{"formula": "MnPS3", "sg": "C2/m", "experiment": "ordered moment 4.43 μB (for Mn, by neutron diffraction)", "xc": "PBE", "remark": "not the ground state", "highest spin magnetic moment among all atomic sites [Bohr magnetons]": 4.157}
{"formula": "H4FeMnO4", "sg": "P2/m", "xc": "LDA", "remark": "not the ground state", "highest spin magnetic moment among all atomic sites [Bohr magnetons]": 4.159}